Simulation summary

Within r2SCAN meta-GGA, a (116) slab of Be2NiO3 (beryllium nickel oxide) (No. 115) (spin polarisation off) is found to have an ionization potential of 4.7 eV.
Within r²SCAN+U, the (10-12) surface of NiAs2O6 (P-31m) is found to have an ionization potential of 7.6 eV.
A (100) slab of trifluorosulfonium tetrafluoroborate ((SF3)(BF4)) (No. 198) was studied in r²SCAN+rVV10, where its ionization potential equals 9.2 eV.
Experimentally, MoS2 (2H monolayer, P63/mmc) has an ionisation energy of 6.02 eV (monolayer, UPS). Within r²SCAN+rVV10, a (0001) slab of molybdenite (molybdenum disulphide) (No. 194) is found to have an ionization potential of 5.7 eV.